Computed values

compound  symmetry  system  functional  remark  result  measured
Be<sub>3</sub>Zn<sub>3</sub>SSe<sub>5</sub>  P3m1  -  RPBE  -  volume 20.3 Å³ per atom  -
cubic LaAlO<sub>3</sub>  Pm-3m  (001) biaxial strain, ε = +2.4%  PW91  -  electron effective mass 0.56 electron masses  -
InFeO3  R3c  spins ferromagnetic  WC  doubtful: it includes the strain energy of another functional's geometry  formation energy -1.30 eV per atom  -
Pb2SnTiO6  R3m  -  HSE06  -  calculated band gap 3.94 eV  -
CdIn<sub>2</sub>SiO<sub>6</sub>  P4/mmm  -  LDA  -  formation energy -1.19 eV per atom  -
Al<sub>2</sub>Ge<sub>4</sub>O<sub>11</sub>  P-1  ε_[010] = +0.5%, uniaxial  HSE06@PBE  -  calculated smallest direct gap 4.209 eV  -
Sr<sub>2</sub>MgWO<sub>6</sub>  I4/m  (001) biaxial strain, ε = -2%  r²SCAN  -  electron effective mass 1.27 electron masses  -
Fe<sub>2</sub>Co<sub>4</sub>PbSi  R-3m  -  PBE  -  formation energy -0.02 eV per atom  -
K<sub>4</sub>CuAs<sub>2</sub>  R-3m  -  PBEsol  -  density 2.533 g/cm³; mean distance to the nearest neighbour 2.892 Å; lattice constant a 5.584 Å; lattice constant c 26.94 Å; mean distance from the Cu site to its 2 nearest neighbours 2.245 Å  -
ordered Zr<sub>0.5</sub>Ti<sub>0.5</sub>PdSn  P-4m2  -  PBEsol  -  calculated smallest direct gap 0.506 eV  -
ordered W<sub>0.5</sub>Mo<sub>0.5</sub>Pt  Pm  ε_[001] = +1.5%, uniaxial  PBEsol  -  volume 15.2 Å³ per atom  -
Cd<sub>5</sub>HgS<sub>6</sub>  P3m1  under +1.12% shear between [0001] and [11-20]  PBEsol  -  calculated band gap 0.61 eV  -
K<sub>2</sub>PtC<sub>2</sub>  P-3m1  ε_[11-20] = +3%, uniaxial  GLLB-SC  doubtful  hole mass (harmonic mean over directions) 0.576 m_e  -
Ru<sub>3</sub>Rh  Pm-3m  -  LDA  -  volume 13.2 Å³ per atom  -
ordered In<sub>0.8</sub>Al<sub>0.2</sub>P  R3m  -  GFN1-xTB (tight binding)  -  elastic constant C44 23.75 GPa; Poisson's ratio (Hill average) 0.328; Vickers hardness (empirical estimate) 3.955 GPa; longitudinal speed of sound in a polycrystal 4.947 km/s; transverse speed of sound in a polycrystal 2.501 km/s; elastic Debye temperature 283.9 K  -
HgZn5S3Se3  P3m1  -  MACE-MPA-0 (machine-learned potential)  -  bulk modulus 58 GPa  -
SrTiGeO5  P21/c  +1.2% biaxial strain in the (001) plane  rigid-ion Morse (force field)  doubtful  volume 13.3 Å³ per atom  unstrained SrTiGeO5 (P21/c): volume = 12.75 Å³/atom (diffraction)
Zr<sub>2</sub>VRu<sub>3</sub>Si<sub>3</sub>  Amm2  -4.5% [100] uniaxial strain, lateral dimensions fixed  PBEsol  doubtful  magnetic moment 0.03 μB per atom  -
ordered PbHf<sub>0.5</sub>Ti<sub>0.5</sub>O<sub>3</sub>  Amm2  -  LDA  doubtful: it includes the strain energy of another functional's geometry  formation energy -2.75 eV per atom  -
FeSi-type RuSi  P2<sub>1</sub>3  (110) biaxial strain, ε = +0.75%  MACE-MPA-0 (machine-learned potential)  -  energy relative to the unstrained cell 1.857 meV/atom; mean in-plane stress, positive in tension 2.940 GPa  -
ordered Cd<sub>0.5</sub>Hg<sub>0.5</sub>Te  P-4m2  (100) biaxial strain, ε = -1%  PBEsol  -  lattice constant c 6.425 Å; density 6.920 g/cm³; mean distance to the nearest neighbour 2.805 Å; shortest distance from Te to its first shell of neighbours 2.801 Å; longest distance from Te to its first shell of neighbours 2.815 Å; strain normal to the (100) plane 0.991 %  -
TiNiCuCd  P4mm  -  PW91  doubtful: it includes the strain energy of another functional's geometry  formation energy -0.18 eV per atom  -
Na<sub>2</sub>BeSiO<sub>4</sub>  Pc  -  PBEsol  -  electron effective mass 0.47 electron masses  -
PbSrNF  R3m  lattice fixed to that of BaSrNF  PBEsol  -  calculated band gap 0.90 eV  -
ZnGeN2  R3m  -  LDA  -  bulk modulus 178 GPa  -
YAl2  Fd-3m  -  PET-OMAD-S (machine-learned potential)  -  volume 19.8 Å³ per atom  -
Ba<sub>2</sub>PbSnH<sub>8</sub>  P4mm  -  PBE+D3(BJ)  -  formation energy -0.18 eV per atom  -
PbSnBr6  R3  -  PBE+D3  -  formation energy -0.96 eV per atom  -
ordered AlSe<sub>0.75</sub>S<sub>0.25</sub>  P3m1  -  PBE+D3(BJ)  without LO-TO splitting  highest zone-center phonon 471 cm⁻¹  -
V<sub>4</sub>CP<sub>2</sub>  P-62m  ε_[11-20] = -4.5%, uniaxial  PBE  -  calculated band gap 0.00 eV  -
In<sub>5</sub>GaS<sub>6</sub>  -  2D sheet  PBEsol  doubtful  electron affinity 4.49 eV  -
SnGe3SSe3  Pmm2  -0.75% uniaxial strain along [001]  PBEsol  -  volume 22.2 Å³ per atom  -